Computed values

Formula  Symmetry  Method  Remark  Result  experiment
rock salt strontium sulfide  -  r²SCANh  of the electrons alone, at long wavelengths  index of refraction 2.04; birefringence Δn 0.000  refractive index 2.107 (B1, at 589 nm)
Ruddlesden-Popper strontium orthotitanate  #139  r²SCAN0  -  calculated Eg (direct) 4.84 eV  -
K2O2 (potassium peroxide)  #64  DFT (r2SCAN)  -  a-axis lattice constant 6.692 angstrom; lattice constant b 6.956 angstrom; length of lattice vector c 6.451 angstrom  a = 6.736, b = 7.001, c = 6.479 Å (diffraction, on the paper's own axes)
YAuGe  P63mc  PBE+D3  -  formation enthalpy -0.9 eV per atom  -